Q: What does PET-OMAD-S (machine-learned potential) give for Hg2PbP2 in Cmcm (remark: without LO-TO splitting)?
A: The highest-frequency Γ mode without LO–TO splitting is 465 cm^-1.

Task: estimate the SevenNet-l3i5 (machine-learned potential) result for AlCu in P-6m2 (+2.4% biaxial strain in the (0001) plane, other dimensions held) (remark: without LO-TO splitting).
Answer: highest-frequency Γ mode without LO–TO splitting 275 cm^-1

Q: What does DFT (PBE) give for orthorhombic AsBGaSb in No. 25 (remark: without LO-TO splitting)?
A: The highest-frequency Γ mode without LO–TO splitting is 546 cm^-1.

Q: What does MACE-MPA-0 (machine-learned potential) give for tetragonal Al2BiLaO6 in No. 123 (remark: without LO-TO splitting)?
A: The highest-frequency Γ mode without LO–TO splitting is 650 cm^-1.

Q: What does RPBE give for cubic HfZn3 in No. 221 (remark: without LO-TO splitting)?
A: The highest-frequency Γ mode without LO–TO splitting is 179 cm^-1.

Q: What does PET-OMat-S (machine-learned potential) give for rhombohedral CaINZn in No. 160 (remark: without LO-TO splitting)?
A: The highest-frequency Γ mode without LO–TO splitting is 336 cm^-1.

Task: estimate the PET-OMAD-S (machine-learned potential) result for rhombohedral ClGa2P in No. 166 (remark: without LO-TO splitting).
Answer: highest-frequency Γ mode without LO–TO splitting 272 cm^-1

Q: What does DFT (PBEsol) give for TiSi2O6 in C2 (+0.5% biaxial strain in the (100) plane) (remark: without LO-TO splitting)?
A: The highest-frequency Γ mode without LO–TO splitting is 1097 cm^-1.

Q: What does DFT (PBE) give for orthorhombic aluminum antimonide in No. 59 (-1.6% equibiaxial strain in (100)) (remark: without LO-TO splitting)?
A: The highest-frequency Γ mode without LO–TO splitting is 222 cm^-1.
In the lab, unstrained AlSb (F-43m) shows a highest zone-centre phonon of 319 cm⁻¹ (infrared reststrahlen reflectivity).

Task: estimate the PET-MAD-S 1.6 (machine-learned potential) result for cubic Hf2Pd in No. 225 (remark: without LO-TO splitting).
Answer: highest-frequency Γ mode without LO–TO splitting 165 cm^-1

Task: estimate the DFT (PBEsol) result for NaLiMn3O6 in C2 (remark: without LO-TO splitting).
Answer: highest-frequency Γ mode without LO–TO splitting 594 cm^-1

Task: estimate the DFT (PBE) result for ruthenium (remark: without LO-TO splitting).
Answer: highest-frequency Γ mode without LO–TO splitting 252 cm^-1